Ti$_{6}$HfNb$_{2}$In$_{3}$ (Cmmm) was studied in mBEEF, where its mean atomic volume equals 18 Å³/atom.
Within HSE, NbPtCu$_{4}$ (F$\bar{4}$3m) (-0.8% equibiaxial strain in (110)) is found to have a mean atomic volume of 13 Å³/atom.
Within MACE-MPA-0 (machine-learned potential), Bi$_{2}$Te$_{2}$Se (Immm) is found to have a mean atomic volume of 35 Å³/atom.
hcp Au (P63/mmc) (+0.5% uniaxial strain along [11-20]) was studied in EAM (force field), where its mean atomic volume equals 17 Å³/atom. Experimentally, unstrained Au (P63/mmc) has a volume of 17.77 Å³/atom (diffraction).